DFT results

Within DFT-PBEsol, InGa2AlP4 (space group R3m) is found to have a volume of 21 Å³/atom.

Within PET-MAD-S 1.6 (machine-learned potential), In5P3As2 (space group I-4m2) is found to have a volume of 27 Å³/atom.

PtNiSi (space group F-43m) was studied in DFT-PBE, where its volume equals 15 Å³/atom.

Experiment gives Ta (P-421m) a volume of 18.44 Å³/atom (295 K, diffraction). A15 Ta was studied in EAM (force field), where its volume equals 18 Å³/atom.

Within DFT-PBE, InGa2AlO6 (space group R3) (+0.5% biaxial strain in the (0001) plane) is found to have a volume of 11 Å³/atom.

Experimentally, Sc3SnB (Pm-3m) at ambient pressure has a volume of 19.10 Å³/atom (diffraction). Within DFT-r2SCAN, Sc3SnB (space group Pm-3m) (at 6 GPa) is found to have a volume of 19 Å³/atom.

Within r2SCAN+rVV10, CoNi3Si4 (space group Pm) is found to have a volume of 12 Å³/atom.

Measurements on unstrained GaN (P63mc) find a volume of 11.52 Å³/atom (diffraction). Within DFT-PBEsol, zinc-blende GaN (space group F-43m) (+2.4% biaxial strain in the (001) plane) is found to have a volume of 12 Å³/atom.

Experiment gives GeSe (Pnma) a volume of 22.57 Å³/atom (diffraction). orthorhombic GeSe was studied in DFT (LDA), where its volume equals 22 Å³/atom.

Ho2DyMn (space group Pnma) was studied in DFT-PBE, where its volume equals 26 Å³/atom.

As measured, CoCl2 (R-3m) has a volume of 21.09 Å³/atom (diffraction). CoCl2 (space group P-3m1) was studied in rVV10, where its volume equals 21 Å³/atom.

LiIn7 (space group P-6m2) was studied in MACE-MPA-0 (machine-learned potential), where its volume equals 26 Å³/atom.

When unstrained Mn3IrN (Pm-3m) is measured, the volume is 11.98 Å³/atom (diffraction). Mn3IrN (space group Pm-3m) (-0.5% biaxial strain in the (001) plane) was studied in SevenNet-0 (machine-learned potential), where its volume equals 12 Å³/atom.

Within PET-MAD-S 1.6 (machine-learned potential), Al2TeSe (space group P4/mmm) is found to have a volume of 21 Å³/atom.

Within DFT (LDA), SnS2 (space group I-42d) is found to have a volume of 25 Å³/atom.

YScSi2O7 (space group C2) (C2 order with 100% unlike pairs) was studied in DFT-PBE, where its volume equals 12 Å³/atom.

Within PET-OMat-S (machine-learned potential), GdYAs2 (space group R-3m) is found to have a volume of 25 Å³/atom.

In experiments on Si (Fd-3m) at ambient pressure, the volume is 20.02 Å³/atom (298 K, diffraction). Within SCC-DFTB (tight binding), Si clathrate VIII (at 1 GPa) is found to have a volume of 22 Å³/atom.

Sr2VReS6 (space group Fm-3m) was studied in AM05, where its volume equals 20 Å³/atom.

Mo4S5Se3 (space group P3m1) (-1% biaxial strain in the (0001) plane) was studied in GFN1-xTB (tight binding) (remark: doubtful: it relaxed to a cell whose proportions differ from the given one's by over 8%), where its volume equals 18 Å³/atom.

SiGe (space group P3m1) (+1% uniaxial strain along [0001]) was studied in GFN1-xTB (tight binding), where its volume equals 23 Å³/atom.

Within DFT (LDA), Ge2SSe (space group R-3m) is found to have a volume of 20 Å³/atom.

Within DFT-PBE, LiRuN (space group P63mc) (+1.6% biaxial strain in the (0001) plane) is found to have a volume of 13 Å³/atom.

Within PET-OMAD-S (machine-learned potential), SnSi2Ge3 (space group P3m1) (+1.6% uniaxial strain along [1-100]) is found to have a volume of 24 Å³/atom.